PET-MAD-S 1.6 (machine-learned potential) gives Ge2BiSb3S8 (C222, no. 21) a cell volume per atom of 23.7 Å3/atom.

PET-OMat-S (machine-learned potential) gives ScYN2 (P4/mmm, no. 123) a cell volume per atom of 13.2 Å3/atom.

PBE gives AlGaMgO4 (R3m, no. 160) a cell volume per atom of 10.8 Å3/atom.

PBEsol gives CuPt-ordered InP0.5As0.5 (-2% equibiaxial strain in (0001)) a cell volume per atom of 25.9 Å3/atom.

PBEsol gives Nb4VS8 (P63/mmc, no. 194) a cell volume per atom of 17.3 Å3/atom.

SevenNet-l3i5 (machine-learned potential) predicts that NiCuAl5 (Cm) has a cell volume per atom of 14.5 Å3/atom.

r2SCAN gives AgHfS2 (R3m, no. 160) a cell volume per atom of 19.2 Å3/atom.

MACE-MPA-0 (machine-learned potential) predicts that PbSrPt2O6 (P-6m2, no. 187) has a cell volume per atom of 14.8 Å3/atom.

In experiments on Ti (P63/mmc), the volume is 17.64 Å³/atom (diffraction). PBE gives hexagonal close-packed titanium a cell volume per atom of 17.4 Å3/atom.

PET-OMat-S+D3(BJ) (machine-learned potential) predicts that ordered Hg0.5Zn0.5Te (P-4m2, no. 115) has a cell volume per atom of 31.5 Å3/atom.

AM05 predicts that ScCdInO4 (R3m, no. 160) (+0.8% equibiaxial strain in (0001)) has a cell volume per atom of 14.0 Å3/atom.

When MoP (P-6m2) is measured, the volume is 14.35 Å³/atom (diffraction). LDA gives molybdenum phosphide (MoP) (P-6m2, no. 187) a cell volume per atom of 13.9 Å3/atom.